Calculated properties

Experiment gives S (Fddd) at ambient pressure a volume of 25.32 Å³/atom (diffraction). At the HSE06+D3 level, S (sulphur) (No. 67) (at a pressure of 2 GPa) shows an atomic volume of 22.2 A^3/atom. According to r2SCAN, CaGa3Ge (No. 8) has an atomic volume of 20.7 A^3/atom. At the GW (G0W0 from r2SCAN) level, Rb3NbSeTe3 (No. 160) (-1.2% equibiaxial strain in (0001)) shows a computed electronic band gap of 2.61 eV. According to HSE06, In4Al3N6As (No. 160) has a formation energy per atom of -0.32 eV atom⁻¹. At the PET-OMAD-S (machine-learned potential) level, Ti2CuAl (No. 38) shows an atomic volume of 15.1 A^3/atom. According to MACE-MPA-0 (machine-learned potential), Sc3Cu2Zn (P4/mmm) has a polycrystalline shear modulus in the Voigt-Reuss-Hill approximation of 43.07 GPa, an E_VRH of 107.7 GPa, an elastic stiffness constant C11 of 116.6 GPa, an elastic stiffness constant C12 of 50.09 GPa, an elastic stiffness constant C13 of 50.04 GPa and an elastic stiffness constant C33 of 113.8 GPa. According to r2SCAN, La3CaAu (No. 221) (fixed Sr3CaAu cell) has an average nearest-neighbour interatomic distance of 3.328 Å and a mean distance d_avg of the 2 nearest atoms from the La site of 3.073 Å. According to WC+SOC, HfZr2Au (P4/mmm) has a mean density of states in a window of roughly ±0.2 eV centred on EF of 0.793 states/eV per atom and an avg. Fermi velocity vF of 2.503 10⁵ m/s. According to optB86b-vdW, ScGe2SbSeS4 (No. 8) (remark: doubtful: it includes the strain energy of another functional's geometry) has a formation energy per atom of -0.77 eV atom⁻¹. At the HSE06 level, HfSnO4 (P21/m) (remark: doubtful: it includes the strain energy of another functional's geometry) shows a formation energy per atom of -2.64 eV atom⁻¹. According to PBEsol, In4AlGaP2As4 (Cm) (-0.75% biaxial strain in the (001) plane) has a strain-induced change in total energy of 1.228 meV atom⁻¹ and an avg. in-plane stress (+ = tension) of -1.042 GPa. At the r2SCAN level, Ba2Hf3S8 (No. 12) shows a mean bond length at the Ba site for 6-fold coordination of 3.118 Å. According to HSE06, Mg2Hg3Zn3Se8 (No. 156) has a formation energy per atom of -0.77 eV atom⁻¹. According to GAM, Ga2SiS (No. 122) has a formation energy per atom of -0.23 eV atom⁻¹. According to PET-MAD-S 1.6 (machine-learned potential), RbKInF5 (Pmmm) has an atomic volume of 20.1 A^3/atom. At the AM05 level, W2Cr3Fe (No. 38) (remark: doubtful: it includes the strain energy of another functional's geometry) shows a formation energy per atom of 0.15 eV atom⁻¹.